cubic cesium sodium iron chloride, (1 1 0) face, 10.9 Å thick film | HISS | calculated energy gap: 3.43 eV [experimental value: bulk Cs2NaFeCl6 (cubic ordered double perovskite, Fm-3m): band gap 2.48 eV (single crystal, 90 K, optical absorption)]
Zn4RbP3 [R-3m], O_i^0, vs. pure elements, 32 atoms/cell | r²SCAN+D3(BJ) (remark: doubtful: it includes the strain energy of another functional's geometry) | formation enthalpy: -2.09 eV
LaNiO6At [P312], neutral Ar interstitial, 27-atom cell, from the pure elements | PET-MAD-S 1.6+D3(BJ) (machine-learned potential) | formation enthalpy: 2.74 eV
GaZnRh4Sc2 [P4/mmm] | GGA-PBEsol | DOS within ~0.4 eV of E_F: 0.326 states/eV per atom
EuHBr [P4/nmm], (100) surface, 8.1 Å film | r²SCAN (remark: doubtful: it includes the strain energy of another functional's geometry) | surface energy σ: 0.55 J m-2
YFeIrSi2 [I-4m2] | SevenNet-l3i5 (machine-learned potential) | compression modulus: 158 GPa
TlKRb2I4 [P2/m], Tl_i^0, supercell of 32 atoms | r²SCAN | calculated largest gap near E_F: 1.825 eV | calculated energy gap between occupied and unoccupied states: 0.726 eV
Fe2B [I4/mcm], Ga substituting for B, 25% Ga | PBEsol+DMFT | largest persistent d-electron local moment in the paramagnet: 1.084 Bohr magnetons | largest instantaneous d-shell magnetic moment: 2.025 Bohr magnetons